First-principles data

- terbium tetraboride (space group No. 127): optB86b-vdW bulk modulus B<sub>0</sub> 183 GPa; vs observed: bulk modulus = 176.1 GPa (powder, 295 K, diamond-cell XRD to 10 GPa)
- 1T-titanium diselenide: HSEsol calculated bandgap energy 0.00 eV; vs observed: band gap = 0.08 eV (1T, normal (undistorted) phase, single crystal, ARPES)
- copper zinc silicon sulfide (space group No. 31): BEEF-vdW cell length a 7.416 Å, b lattice parameter 6.520 Å, unit-cell parameter c 6.208 Å; vs observed: a = 7.437, b = 6.4, c = 6.139 Å (single crystal, 296 K, single-crystal X-ray diffraction, on the paper's own axes)
- fluorite europium(II) fluoride: r²SCAN0 E<sub>f</sub> -4.21 eV per atom; vs observed: formation enthalpy = -1188 kJ/mol
- MAX-phase Ti<sub>2</sub>GeC: PBE+D3 cell length a 3.048 Å, unit-cell parameter c 12.875 Å; vs observed: a = 3.078 Å (powder)
- trimanganese silicide (space group No. 225): DFT-LDA E<sub>f</sub> -0.30 eV per atom; vs observed: formation enthalpy = -137 kJ/mol, or -0.356 eV/atom (298 K)
- diiron arsenide (space group No. 129): AM05 bulk modulus B<sub>0</sub> 175 GPa; vs observed: bulk modulus = 168.6 GPa (high-pressure synchrotron X-ray diffraction)
- hexagonal yttrium orthoaluminate (space group No. 194): HSEsol calculated direct gap E<sub>g</sub>^dir 5.74 eV